Computed values

At the DFT (r2SCAN) level, Ag4BrCl3 (P-43m) shows a volume of 27.7 A^3/atom.
According to DFT (LDA), beta-GaS (P63/mmc) has a volume of 20.9 A^3/atom. Experiment gives GaS (P63/mmc) a volume of 21.57 Å³/atom (diffraction).